Computed values

Cs₃CoBr₅ [No. 140] (FM) was studied in PBEsol, where its net magnetization equals 0.3 μB per atom.
Within PBE, HfZrFe₂Al₂ [No. 189] is found to have a net magnetization of 0.0 μB per atom.
CoO [No. 160] (under biaxial strain of -3% in the (0001) plane) was studied in PBEsol (remark: doubtful: the cells may differ in a second way, such as a distortion that only some of them made, so their differences needn't come from the stated change), where its net magnetization equals 0.0 μB per atom.
Within LDA, MnS [No. 194] (at p = 5 GPa) is found to have a net magnetization of 0.0 μB per atom.
SbInNi₂O₆ [No. 146] was studied in PBE+D2, where its net magnetization equals 0.0 μB per atom.
NbZr₂TiO₈ [No. 115] was studied in r²SCAN, where its net magnetization equals 0.0 μB per atom.
Within PBEsol, BaEuHf₂O₆ [No. 123] (using the BaEuTi₂O₆ cell parameters) is found to have a net magnetization of 0.7 μB per atom.
Within LDA, MoV3O8 [C2/m] is found to have a net magnetization of 0.3 μB per atom.
Fe3Co2 [C2/m] was studied in PBE, where its net magnetization equals 2.3 μB per atom.
Within PBEsol, a 2D sheet of NiFI is found to have a net magnetization of 0.6 μB per atom.
NbNiP [No. 62] was studied in PBE, where its net magnetization equals 0.0 μB per atom.
Within PBE+U, MgGdGe₂ [No. 141] is found to have a net magnetization of 0.0 μB per atom.
CaMnAsBr [No. 25] was studied in LDA (remark: not the ground state), where its net magnetization equals 1.2 μB per atom.
Within AM05, Mn₂Co₂N [No. 123] (under biaxial strain of +1% in the (110) plane) is found to have a net magnetization of 1.3 μB per atom.
FeCo₇ [No. 123] (ε_[100] = -0.5%, uniaxial) was studied in PBEsol, where its net magnetization equals 1.7 μB per atom.
Within PBE, double perovskite Ba₂CoWO₆ (under biaxial strain of -1.5% in the (001) plane) is found to have a net magnetization of 0.3 μB per atom. Experiment gives unstrained Ba2CoWO6 (Fm-3m) a saturation moment per atom of 0.21 μB (in a saturating field, 1.6 K, pulsed-field magnetization).
TaVGe2 [R-3m] was studied in PBEsol (remark: not the ground state), where its net magnetization equals 0.2 μB per atom.
Within PBE, NiFe [No. 12] (under biaxial strain of -0.75% in the (100) plane) is found to have a net magnetization of 1.6 μB per atom. As measured, unstrained Fe0.5Ni0.5 (alloy, Fm-3m) has a saturation moment per atom of 1.69 μB (experimental value quoted from Swartzendruber et al.).
Within r²SCAN, Cr₃SnO₈ [No. 12] (at p = 9 GPa) is found to have a net magnetization of 0.5 μB per atom.
Within PBE, Ni₄MnFe₃ [No. 139] is found to have a net magnetization of 1.7 μB per atom.
Mn₂CoPdGe₂ [No. 187] was studied in PBE, where its net magnetization equals 1.1 μB per atom.
Within vdW-DF2, Fe₅Pt₂Ni₄Ag [No. 25] (shear strain of +1.5% between the [010] and [001] directions) is found to have a net magnetization of 1.4 μB per atom.
Within PBE+U, Na4V3MnO8 [P-1] is found to have a net magnetization of 0.1 μB per atom.
CoNi₄Cu₅ [No. 187] (under biaxial strain of +1.5% in the (0001) plane) was studied in AM05, where its net magnetization equals 0.2 μB per atom.
La₂RuAlO₆ [No. 87] (under biaxial strain of +1.5% in the (001) plane) was studied in MS2, where its net magnetization equals 0.1 μB per atom.
Within revTPSS, Ni₂OSCl₂ [No. 25] is found to have a net magnetization of 0.1 μB per atom.
Within PBE, CsCl-type GdZn is found to have a net magnetization of 3.8 μB per atom. In the lab, GdZn (Pm-3m) shows a saturation moment per atom of 3.35 μB (CsCl type).
Mn3GeC [Pm-3m] was studied in LDA, where its net magnetization equals 0.6 μB per atom.
Within PBE, Fe2Pt3Ni3 [Cmmm] (at 10 GPa) is found to have a net magnetization of 1.2 μB per atom.
Fe [No. 139] (shear strain of +2.25% between the [100] and [001] directions) was studied in SCAN, where its net magnetization equals 0.0 μB per atom. When Fe (bct, I4/mmm) is measured, the saturation moment per atom is 2.2 μB (40 K, 0.8 nm film on MgO(001), Au capped, polarised neutron reflection).
MnFeCoNi₉ [No. 38] was studied in PBEsol, where its net magnetization equals 1.1 μB per atom.
EuSrO₂ [No. 10] (ε = +3.6% along [001], all other strain components zero) was studied in HSEsol, where its net magnetization equals 1.8 μB per atom.